Calculated properties

LDA+SOC predicts that orthorhombic ZrTa2Si6 in C222 has a DOS within ~0.4 eV of EF of 0.245 states/eV per atom.
PBEsol gives rhombohedral GaAlO3 in R32 a mean atomic volume of 9.1 Å³/atom.
PBEsol gives InGaSb2 in P3m1 a lattice constant a of 4.453 Å and a c-axis lattice parameter of 7.354 Å.
r2SCAN predicts that trigonal ordered Si0.5Ge0.25Sn0.25 in P3m1 has a DOS within ~0.4 eV of EF of 0.073 states/eV per atom.
PBE predicts that the (010) surface of orthorhombic TiSiO4 (titanium orthosilicate) in Cmmm (9.5 Å film) has a conduction band minimum below the vacuum level of 6.77 eV.
HSE06 gives a (001) slab of HfO2 (hafnia) (about 8 Å thick) a conduction band minimum below the vacuum level of 2.54 eV.
HSE06@PBE gives the (100) surface of Ga4AlAs5 in Imm2 (4.0 Å film) a conduction band minimum below the vacuum level of 3.44 eV.
PET-OMat-S (machine-learned potential) gives the point defect V_Ta^× (site 1 of 3) in monoclinic TaNbCN in Pm (24-atom cell, from the pure elements) an E_form of 2.63 eV.
Measurements on GeS (orthorhombic layered, Pnma) find an ionisation energy of 5.74 eV (XPS). revPBE gives a two-dimensional structure of orthorhombic germanium monosulfide in Pnma (2 layers) an ionization energy of 4.80 eV.
PBEsol predicts that the (11-20) surface of trigonal Si3GeSn2 in P3m1 (4.1 Å film, hydrogen-capped) has a computed Eg (direct) of 1.894 eV.
Measurements on SiO2 (phase not stated) find a mean surface energy of 0.287 J/m² (surface free energy in vacuo). BKS (force field) predicts that the (110) surface of orthorhombic tridymite (silicon dioxide) in C222_1 (4.4 Å film) has an E_surf of 1.39 J m-2.
LDA gives the (001) surface of CdO in Fm-3m (20.9 Å film) a DOS within ~0.2 eV of EF of 0.050 states/eV per atom.